Simulation summary

Mn2PBr (Cm) (-1% uniaxial strain along [100]) was studied in PET-OMat-S (machine-learned potential) (remark: doubtful: it relaxed to a cell whose proportions differ from the given one's by over 8%), where its E(ε) − E(0) equals 0.300 meV per atom and its applied uniaxial stress (σ > 0 for tension) equals -0.543 GPa.

A 2D slab of InS (indium monosulfide) was studied in GGA-PBE, where its wavenumber of the lowest-lying optical phonon at the Brillouin zone centre (negative if imaginary) equals 43.66 cm⁻¹.

Within GGA-PBEsol, T2-Ta₅B₂Si is found to have an atomic volume of 14 Å³ per atom.

Within HSE, CaF₂ (calcium fluoride) (Fm3̄m, no. 225) is found to have a theoretical smallest valence-to-conduction band gap at the same k-point of 9.684 eV. Experiment gives it a smallest direct gap of 12.1 eV (far-UV reflectance).

rock-salt boron phosphide was studied in GFN1-xTB (tight binding), where its N(E) within ~0.2 eV of E_F equals 0.385 states/eV per atom, its average Fermi velocity equals 11.15 10⁵ m/s and its relative energy vs. the wurtzite polymorph equals 938.9 meV per atom.

CuPt-type GaInP₂ (pressurized to 1 GPa) was studied in HSE06@PBE, where its theoretical smallest valence-to-conduction band gap at the same k-point equals 1.530 eV. Measurements on Ga0.5In0.5P (CuPt-ordered, R3m) at ambient pressure find a band gap of 1.85 eV (298 K, ordered alloy, smallest gap observed).

Within GW (G₀W₀@PBE), GeSiO₄ (P6₃, no. 173) is found to have a theoretical E_gap of 7.4 eV.

CuAl (R3̄m, no. 166) was studied in revPBE, where its N(E) within ~0.2 eV of E_F equals 0.322 states/eV per atom, its average Fermi velocity equals 9.440 10⁵ m/s, its intraband plasma frequency ω_p (isotropic average) equals 8.278 eV, its intraband plasma energy for polarisation parallel to the basal plane equals 8.673 eV, its c-axis unscreened plasma energy equals 7.424 eV and its ρ × λ (directional average) equals 7.808 10⁻¹⁶ Ω m².

MgTiO₃ (magnesium titanate) (R3m, no. 160) was studied in GW (G₀W₀@PBE), where its theoretical smallest valence-to-conduction band gap at the same k-point equals 4.346 eV. Experiment gives MgTiO3 (geikielite, R-3) a band gap of 3.7 eV.

Within r²SCAN, a 2D slab of VO₂ (vanadium dioxide) is found to have an E_vac − E_F of 6.9 eV.

Within rSCAN, Se (selenium) (Pmc2₁, no. 26) (pressurized to 4 GPa) (remark: doubtful: it includes the strain energy of another functional's geometry) is found to have an enthalpy difference with respect to the P3221 structure of 125.3 meV per atom.

Within PBE0@PBE, rutile tin dioxide (P4₂/mnm, no. 136) (under biaxial strain of +1% in the (001) plane) is found to have a theoretical E_gap of 3.4 eV. In the lab, unstrained SnO2 (P42/mnm) shows a band gap of 3.5 eV (approximate).

A 2D slab of GeBi₂Te₄ (biaxial strain ε_∥ = +0.5%) was studied in r²SCAN (remark: doubtful), where its E_vac − E_VBM equals 4.7 eV.

VC (vanadium carbide) (Fm3̄m, no. 225) (lattice parameters set to TiC values) was studied in GGA-PBEsol, where its N(E) within ~0.2 eV of E_F equals 0.657 states/eV per atom and its average Fermi velocity equals 4.177 10⁵ m/s.

Cu₃MnN (P4/mmm, no. 123) was studied in GGA-PBEsol (remark: not the ground state), where its net magnetic moment μ equals 0.6 μ_B/atom.

K₃Rb₂Cl₅ (C2/m, no. 12) (under biaxial strain of +1% in the (001) plane) was studied in GGA-PBEsol, where its lattice parameter a equals 16.25 angstrom, its b-axis length equals 5.397 angstrom, its c equals 6.532 angstrom, its calculated density equals 2.805 g cm⁻³, its mean distance to the closest neighbouring atom equals 3.237 angstrom and its shortest bond length from Rb to its first coordination sphere equals 3.248 angstrom.

Within rev-vdW-DF2, SnAl₂ (I4/mmm, no. 139) (remark: doubtful: it relaxed to a cell whose proportions differ from the given one's by over 8%) is found to have an E_f of 0.2 eV per atom.

Within GGA-PBE, TaNb3C4 (Cmmm) (+1% biaxial strain in the (001) plane) is found to have a longest C–X distance (X = first-shell neighbor) of 2.275 angstrom and a (001) out-of-plane strain of -0.576 %.

ZnMgO₂ (R3m, no. 160) ((101̄0)-plane biaxial strain: -2.25%, cell clamped out of plane) was studied in rigid-ion Morse (force field), where its E(ε) − E(0) equals 12.06 meV per atom and its direction-averaged in-plane stress σ_ip (positive for tension) equals -7.587 GPa.

HfZrN (Cmmm) (-0.8% biaxial strain in the (100) plane) was studied in GGA-PBEsol, where its atomic volume equals 15 Å³ per atom.

Within GGA-PBE, TaSrNO₂ (Pmm2, no. 25) (remark: doubtful: it includes the strain energy of another functional's geometry) is found to have a relative energy vs. the I4/mcm polymorph of 15.88 meV per atom.

ZnCuMn₆N₂ (P4/mmm, no. 123) was studied in GGA-PBE, where its N(E) within ~0.2 eV of E_F equals 0.860 states/eV per atom, its spin polarization P close to the Fermi level equals -19.82 % and its largest single-site spin moment (m_max) equals 1.926 μ_B.

Within BLYP, In₃Ta₂ (P4/m, no. 83) is found to have an atomic volume of 22 Å³ per atom.

Sn₂ZrS₆ (C2/m, no. 12) (under biaxial strain of -1.5% in the (001) plane) was studied in GGA-PBEsol, where its reciprocal of the direction-averaged inverse hole effective mass equals 1.054 m_e.